Simulation summary

iridium tungsten oxide (IrWO5) (space group P-1, No. 2) by r²SCAN+rVV10 => mean atomic volume 11.3 Å^3/atom
tantalum boride (TaB6) (space group P3m1, No. 156) by DFT (r2SCAN) => mean atomic volume 8.6 Å^3/atom
manganese tungsten oxide (Mn2WO7) (space group P2_1/c, No. 14) by r²SCAN+U+rVV10 => formation energy -1.92 eV/atom
ZrTaOs2 (space group Pm-3m) by DFT (r2SCAN) => formation energy -0.43 eV/atom
CdHg2STe2 (space group Cmc2_1, No. 36) by r²SCAN+rVV10 => total magnetic moment per atom 0.00 μB per atom
TiN (space group F-43m) by DFT (r2SCAN) => total magnetic moment per atom 0.00 μB per atom
zirconium vanadium oxide (Zr9VO20) (space group P1, No. 1) by hybrid DFT (HSE06) => calculated energy band gap 3.19 eV
Fe7Al (space group C2/m), (201) surface by DFT (r2SCAN) => γ_surf 2.42 J m⁻²
B2NiO6Si (space group R-3, No. 148), (10-14)-oriented surface by DFT (r2SCAN) => γ_surf 0.97 J m⁻²
hafnium manganese germanide (HfMnGe) (space group Pnma, No. 62), (013)-oriented surface by DFT (r2SCAN) => γ_surf 1.94 J m⁻²
ScVO4 (space group P21) by hybrid DFT (HSE06) => calculated smallest valence-to-conduction band separation at the same k-point 3.27 eV; vs observed: ScVO4 (I41/amd): optical gap = 3.49 eV (77 K, lowest band of the luminescence excitation spectrum)
AuAlWO6 (space group Pmma) by DFT (r2SCAN) => formation energy -1.91 eV/atom